AlCdKP2(11-1) surface in P2/m, monoclinic; r²SCAN; surface formation energy 0.41 J/m2
Rh2NiV5 in P-4m2, tetragonal; r²SCAN; formation energy from the elements -0.29 eV per atom
AlIn3P4 in P-43m, cubic; r2SCAN+rVV10; average volume per atom 24.1 A^3/atom
Sc4GeS2 in Cmcm, orthorhombic; r2SCAN+rVV10; compression modulus 97 GPa
LiTl2In3F12 in R-3m; r²SCAN; modulus of rigidity 12 GPa; modulus of elasticity 32 GPa
Pt4Sr5Sb4Cl2 in R-3m, rhombohedral; a learned potential, on slabs that it relaxed and DFT didn't; average surface energy of the equilibrium crystal shape from slabs relaxed with a machine-learned potential rather than DFT 0.32 J/m2; area fraction of the dominant facet family in the Wulff shape (MLIP-relaxed slabs, no DFT relaxation) 75 %; flatness of the Wulff polyhedron based on surface slabs relaxed only with a machine-learned force field 5.61; elongation of the Wulff construction from slabs optimized with a machine learning interatomic potential but not with DFT 1; equilibrium morphology sphericity (slabs optimised by ML potential, not by DFT) 0.58
D019 YAl3 in P63/mmc, (20-21) surface; r²SCAN; work function 4.04 eV
Ba8Mo8O33 in P1, triclinic; DD-r2SCANH with spin-orbit coupling; calculated band gap 6.35 eV
PdAsP in Pbcn, orthorhombic; r²SCAN; crystal density 6.60 g/cm^3; decomposition energy ΔEd (compound minus competing phases) 98 meV atom⁻¹; cohesive energy Ec 3.77 eV per atom; density of states at the Fermi energy 0.21 per eV per atom
NbTlTeO6 in Ima2, orthorhombic; r²SCAN; crystal density 6.30 g/cm^3; decomposition energy ΔEd (compound minus competing phases) -58 meV atom⁻¹; cohesive energy Ec 4.90 eV per atom
TaBe3N3(0001) surface in P6_3/mmc, hexagonal; r²SCAN; surface formation energy 1.13 J/m2
Ni12Mg11CuO24 in P-1, triclinic; r2SCAN+U; compression modulus 189 GPa
ZnMg3O4(110) surface in I4/mmm, tetragonal; the study of adsorption in HSE06 (starting from r2SCAN's structures) (remark: at this coverage); H adsorption energy (HSE06) -0.60 eV
Ta3HgCaTl3O14 in R-3m, rhombohedral; DD-RSH-CAM with spin-orbit coupling; calculated difference between the lowest direct and fundamental band gaps (E_dir − Eg) in DD-RSH-CAM 0.18 eV
MnFe4Co6Si in C2/m; r²SCAN; formation energy from the elements -0.29 eV per atom
2H-NbS2; optB86b-vdW; monolayer ionization potential 6.22 eV; vacuum potential step across an isolated monolayer 0.00 eV; calculated band gap increase from bulk to freestanding monolayer 0.00 eV; net sheet magnetisation of a free-standing layer 0 μB per nm²; layer exfoliation energy 29.2 meV/Å²
BiCa2Cl in I4_1/amd, tetragonal; r²SCAN; total magnetic moment per atom 0.00 μ_B/atom
tetragonal AuCsI3 perovskite; HSE; calculated band gap 0.77 eV [experiment: band gap 1.31 eV (mixed-valence double perovskite, direct)]
KNa7Ba4Mg4P8O32 in P1, triclinic; r²SCAN; decomposition energy ΔEd (compound minus competing phases) 22 meV atom⁻¹
cubic perovskite SrGeO3; HSE; calculated min. direct gap 2.73 eV [experiment: smallest direct gap 3.5 eV (cubic perovskite)]
Co5Cu3Al8 in Pm-3m, neutral Co vacancy; r²SCAN; change in net magnetic moment per vacancy 2.1 Bohr magnetons
Zr2Te7 in P-31m; r2SCAN+rVV10; crystal density 6.09 g/cm^3; decomposition energy ΔEd (compound minus competing phases) 102 meV atom⁻¹; cohesive energy Ec 3.92 eV per atom
Ag16Ba2Li(11-23) surface in R3m, rhombohedral; r²SCAN; surface formation energy 0.81 J/m2
AlB2-type VB2; r²SCAN; modulus of rigidity 256 GPa; modulus of elasticity 597 GPa [experiment: Young's modulus 510 GPa]
WNb12Ta3Cu16O48 in C2, monoclinic; r²SCAN; formation energy from the elements -2.13 eV per atom
VAgCs2S4 in Fddd, orthorhombic; r²SCAN; crystal density 3.68 g/cm^3; decomposition energy ΔEd (compound minus competing phases) 18 meV atom⁻¹; cohesive energy Ec 3.74 eV per atom
Sc3BO6(021) surface in Pnma, orthorhombic; r²SCAN; surface formation energy 1.37 J/m2
pyrochlore Hf2Y2O7; the study of doping limits (r2SCAN, against HSE06's band edges); n-type pinning energy below the CBM 0.64 eV
Cs8N21OH in Pmm2, orthorhombic; r²SCAN; average volume per atom 22.5 A^3/atom
W6Ta3CsSi18N36 in P-6m2, hexagonal; r²SCAN; modulus of rigidity 45 GPa; modulus of elasticity 112 GPa
SbP2N4 in R3m; r2SCAN+rVV10; total magnetic moment per atom 0.00 μ_B/atom
TiO2 in Pbcn, orthorhombic; r²SCAN; crystal density 4.30 g/cm^3; decomposition energy ΔEd (compound minus competing phases) 53 meV atom⁻¹; cohesive energy Ec 6.73 eV per atom [experiment: TiO2 (phase not stated): density 4.24 g/cm³ (ceramic, true density), cohesive energy 6.45 eV per atom (heats of formation)]